DFT results

HSE06 hybrid DFT run on cubic BaSnO3 (space group Pm-3m) finished: computed Eg (direct) = 2.95 eV [measured: smallest direct gap = 3.1 eV (cubic perovskite, single crystal, optical transmission)]
HSE06 hybrid DFT run on monoclinic SnPO₄ (space group C2/c, No. 15) finished: net spin moment = 0.0 μB/atom
r2SCAN+rVV10 run on AgMgGaSe3 (space group Cm) finished: bulk modulus = 56 GPa
r2SCAN meta-GGA run on SnGe19Si12 (space group I-43m) finished: static relative permittivity εr screening a point charge = 14.0
the study of adsorption in HSE06 (starting from r2SCAN's structures) run on monoclinic MgV₁₀Cu₇(001) (space group C2/m, No. 12) finished: ΔE_O* (HSE06) = 0.47 eV
r2SCAN meta-GGA run on monoclinic Ba₂CeThO₆ (space group P2₁/c, No. 14) finished: D_calc = 6.96 g cm⁻³, E_compound − E_competing phases = 8 meV/atom, cohesive energy = 6.63 eV per atom
r2SCAN+U run on ramsdellite TiO₂ (space group Pnma, No. 62) finished: bulk modulus = 91 GPa [measured: bulk modulus = 309 GPa (quasi-hydrostatic compression in a laser-heated diamond anvil cell)]
r2SCAN meta-GGA run on rhombohedral La₂Cu₂Te(011̄8) (space group R3̄m, No. 166) finished: E_surf = 0.8 J m-2
r2SCAN meta-GGA run on orthorhombic Ca₄La₆IrPd₃₉Al₁₀(102) (space group Pmm2, No. 25) finished: E_surf = 1.4 J m-2
RPBE run on Y2ThGeSi4 (space group Amm2) finished: RPBE-calculated nitrogen adsorption energy ΔE_N* = -0.83 eV
revTPSS run on tetragonal Na₂Ta₇Nb₂C₉ (space group I4/mmm, No. 139) finished: D_calc = 10.34 g cm⁻³, Fermi-level density of states = 0.29 per eV per atom
r2SCAN meta-GGA run on triclinic Zn₇Ge(SH)₁₂Cl₂F₂ (space group P1, No. 1) finished: ΔEf = -0.7 eV per atom
r2SCAN meta-GGA run on rhombohedral TlGaO₂ (space group R3̄m, No. 166) finished: net spin moment = 0.0 μB/atom
r2SCAN+rVV10 run on rhombohedral NaLiSc₂Te₄ (space group R3̄m, No. 166) finished: ΔEf = -1.4 eV per atom
r2SCAN+rVV10 run on orthorhombic In₄Se₃ (space group Pnnm, No. 58) finished: G = 18 GPa, E-modulus = 47 GPa [measured: Young's modulus = 47 GPa (ultrasonic pulse-echo)]
HSE06 hybrid DFT run on orthorhombic ZnIn₂SnN₄ (space group Pmn2₁, No. 31) finished: ΔEf = 0.1 eV per atom